formula; space group; case; method; remark; work function [eV]; expt.
WMo; -; (001) film, about 13 Å thick ({110} on the underlying cubic axes), with Re for the outermost Mo; PBEsol+SOC; -; 4.96; -
IrO4Rh(100) surface; Cmmm; 6.4 Å thin film; revPBE; -; 6.14; -
PV; -; (10-10) surface slab, approximately 8 Å thick, with Se on the outermost P sites; LDA; doubtful; 4.53; -
bcc Fe(110) surface; Im-3m; 10.0 Å thin film; optB88-vdW; -; 4.70; work function 5.12 eV ((110) face)
Ga3Ni2(0001) surface; P-3m1; 4.9 Å thin film; PBE; -; 4.60; -
BCoRe; -; (100) surface slab, around 8 Å in thickness; PBE; -; 5.29; -
PtCuAl4; P4/mmm; (101) surface, 13.4 Å film; PBE; -; 4.18; -
BCNb2Ta2(10-10) surface; P-3m1; 8.1 Å thin film; rev-vdW-DF2; -; 3.64; -